[r²SCAN+D3(BJ)] Pt6Pd6S23Cl in Cm: unit cell dimension a = 14.94 Å, cell length b = 10.55 Å, length of lattice vector c = 11.18 Å
[hybrid DFT (HSE06)] Sr3SiO5 in P4/ncc: unit cell dimension a = 7.037 Å, length of lattice vector c = 10.74 Å [experimental value: a = 6.934, c = 10.72 Å (diffraction)]
[DFT (r2SCAN)] β-Sr₂SiO₄, hydrogen incorporated on the oxygen sublattice (site 3 of 4), sublattice concentration 1/16: unit cell dimension a = 5.704 Å, cell length b = 7.089 Å, length of lattice vector c = 11.11 Å, average distance from the dopant site to its nearest neighbor = 1.705 Å, change in cell volume per atom = 0.431 %
[DFT (r2SCAN)] TlKSe₂ in I4/mcm, #140: unit cell dimension a = 8.143 Å, length of lattice vector c = 7.135 Å
[DFT (r2SCAN)] VNbF₆ in Fm-3m, #225, molybdenum incorporated on the niobium sublattice, sublattice concentration 1/4 (remark: not the ground state): unit cell dimension a = 8.013 Å, average bond length at the dopant site (6 nearest neighbors) = 2.032 Å, change in cell volume per atom = -1.078 %
[DFT (PBEsol)] InHg₂CsSe₄ in I222, #23, aluminum incorporated on the mercury sublattice, sublattice concentration 1/8: unit cell dimension a = 6.881 Å, cell length b = 8.027 Å, length of lattice vector c = 9.376 Å, average bond length at the dopant site (2 nearest neighbors) = 2.385 Å, change in cell volume per atom = -1.784 %
[hybrid DFT (HSE06)] orthorhombic ScLaO₃, phosphorus incorporated on the oxygen sublattice (4-fold site), sublattice concentration 1/24: unit cell dimension a = 5.764 Å, cell length b = 8.363 Å, length of lattice vector c = 5.699 Å, average bond length at the dopant site (4 nearest neighbors) = 2.626 Å, change in cell volume per atom = 3.652 %
[r²SCAN+D3(BJ)] Pt₂SnO₆ in C2/m, #12: unit cell dimension a = 12.38 Å, cell length b = 3.159 Å, length of lattice vector c = 5.594 Å, theoretical density = 9.190 g/cc, nearest-neighbor distance averaged over all atoms = 2.035 Å, cell angle beta (conventional cell) = 92.11 deg
[DFT (r2SCAN)] AlGa₂P₂As in Pmm2, #25: unit cell dimension a = 3.912 Å, cell length b = 3.912 Å, length of lattice vector c = 16.58 Å
[DFT (r2SCAN)] ZnCd₅S₆ in Pm, #6, lithium incorporated on the cadmium sublattice (site 1 of 5), sublattice concentration 1/20: unit cell dimension a = 7.102 Å, cell length b = 4.063 Å, length of lattice vector c = 10.02 Å, average bond length at the dopant site (4 nearest neighbors) = 2.469 Å, change in cell volume per atom = -0.925 %
[DFT (r2SCAN)] InBa₂Te₄ in P2₁/m, #11, yttrium incorporated on the barium sublattice (11-fold site), sublattice concentration 1/8: unit cell dimension a = 8.205 Å, cell length b = 7.038 Å, length of lattice vector c = 9.746 Å, average bond length at the dopant site (11 nearest neighbors) = 3.570 Å, change in cell volume per atom = -1.088 %
[DFT (PBEsol)] SnGeSeTe in Cm, P substituting for Se, 1 in 9: unit cell dimension a = 7.242 Å, cell length b = 4.151 Å, length of lattice vector c = 7.388 Å, average bond length at the dopant site (6 nearest neighbors) = 2.756 Å, change in cell volume per atom = -1.701 %
[DFT (r2SCAN)] rocksalt MnN (remark: not the ground state): unit cell dimension a = 4.195 Å
[DFT (r2SCAN)] ordered SnS₁.₅Se₀.₅, sheet: unit cell dimension a = 7.422 Å, cell length b = 12.86 Å, vertical distance between the top and bottom atoms = 3.231 Å
[DFT (PBEsol)] Pt2PdNi3 in C2: unit cell dimension a = 4.534 Å, cell length b = 7.944 Å, length of lattice vector c = 4.509 Å
[DFT (r2SCAN)] Bi₄PdRh in P4/mmm, #123, cadmium incorporated on the bismuth sublattice, sublattice concentration 1/16: unit cell dimension a = 4.743 Å, length of lattice vector c = 6.748 Å, average bond length at the dopant site (10 nearest neighbors) = 3.137 Å, change in cell volume per atom = -1.112 %
[r²SCAN+D3(BJ)] ordered BiOCl₀.₅Br₀.₅ in P4mm, #99: unit cell dimension a = 3.906 Å, length of lattice vector c = 7.763 Å, theoretical density = 7.925 g/cc, nearest-neighbor distance averaged over all atoms = 2.585 Å, mean interlayer spacing ⟨d⟩ = 7.763 Å
[DFT (r2SCAN)] AgF in P6₃/mmc, #194, magnesium incorporated on the silver sublattice, sublattice concentration 1/18: unit cell dimension a = 3.193 Å, length of lattice vector c = 6.400 Å, average bond length at the dopant site (6 nearest neighbors) = 2.036 Å, change in cell volume per atom = -0.293 %
[DFT (r2SCAN)] Hf₃CP in Cmcm, #63, boron incorporated on the carbon sublattice, sublattice concentration 1/6: unit cell dimension a = 3.425 Å, cell length b = 10.88 Å, length of lattice vector c = 8.588 Å, average bond length at the dopant site (6 nearest neighbors) = 2.322 Å, change in cell volume per atom = 0.820 %
[DFT (r2SCAN)] eulytine (Bi₄Si₃O₁₂), cobalt incorporated on the bismuth sublattice, sublattice concentration 1/8: unit cell dimension a = 10.30 Å, average bond length at the dopant site (3 nearest neighbors) = 1.805 Å, change in cell volume per atom = -0.246 %
[DFT (r2SCAN)] Ta₃Ti₃Ge₄ in Amm2, #38: unit cell dimension a = 3.499 Å, cell length b = 9.568 Å, length of lattice vector c = 9.646 Å, theoretical density = 10.05 g/cc, nearest-neighbor distance averaged over all atoms = 2.574 Å, mean separation ⟨d⟩ between tantalum and its 4 closest neighbors = 2.667 Å
[DFT (r2SCAN)] Ni15Sn4Sb in P4/mmm, Bi substituting for Sn (site 1 of 2), 12.5% Bi: unit cell dimension a = 3.699 Å, length of lattice vector c = 18.47 Å, average bond length at the dopant site (12 nearest neighbors) = 2.649 Å, change in cell volume per atom = 0.811 %
[DFT (r2SCAN)] 211 MAX phase AlTa₂C, copper incorporated on the aluminum sublattice, sublattice concentration 1/8: unit cell dimension a = 3.074 Å, length of lattice vector c = 13.92 Å, average bond length at the dopant site (12 nearest neighbors) = 2.951 Å, change in cell volume per atom = -0.309 %
[DFT (r2SCAN)] HfPd4Au4 in I4/mmm: unit cell dimension a = 8.725 Å, length of lattice vector c = 3.899 Å, theoretical density = 15.58 g/cc, nearest-neighbor distance averaged over all atoms = 2.797 Å, shortest interatomic distance d_min = 2.782 Å
[DFT (PBEsol)] MoVO₅ in P4/n, #85: unit cell dimension a = 6.576 Å [experimental value: a = 6.608 Å]
[DFT (r2SCAN)] IrTiGe in P-6m2, #187: unit cell dimension a = 4.256 Å, length of lattice vector c = 2.863 Å
[DFT (r2SCAN)] Sr3Pd4Sb4 in Immm: unit cell dimension a = 4.589 Å, cell length b = 4.640 Å, length of lattice vector c = 26.41 Å
[DFT (PBEsol)] SiO₂ in P1, #1, niobium incorporated on the silicon sublattice (site 2 of 4), sublattice concentration 1/16: unit cell dimension a = 4.987 Å, cell length b = 7.164 Å, length of lattice vector c = 7.011 Å, average bond length at the dopant site (4 nearest neighbors) = 1.908 Å, change in cell volume per atom = 2.767 %
[DFT (r2SCAN)] Al₄In₃As₇ in Cm, #8: unit cell dimension a = 7.172 Å, cell length b = 4.141 Å, length of lattice vector c = 23.84 Å
[DFT (r2SCAN)] ordered YTe₀.₅S₀.₅ in P6₃/mmc, #194: unit cell dimension a = 4.056 Å, length of lattice vector c = 13.98 Å
[DFT (r2SCAN)] Ti₃Hf₄CN₆ in R3m, #160, molybdenum incorporated on the hafnium sublattice (site 4 of 4), 8.33% Mo doping: unit cell dimension a = 3.140 Å, length of lattice vector c = 53.18 Å, average bond length at the dopant site (6 nearest neighbors) = 2.253 Å, change in cell volume per atom = -0.644 %
[DFT (r2SCAN)] Ni₇W in P-6m2, #187, manganese incorporated on the nickel sublattice (site 3 of 3), sublattice concentration 1/21: unit cell dimension a = 5.022 Å, length of lattice vector c = 4.100 Å, average bond length at the dopant site (12 nearest neighbors) = 2.529 Å